CrH16C8O2Br2 (P-1): calculated and measured properties

Volume: calculated: r2SCAN+rVV10 9.12 Å³/atom | measured: 9.59 Å³/atom (203 K, diffraction)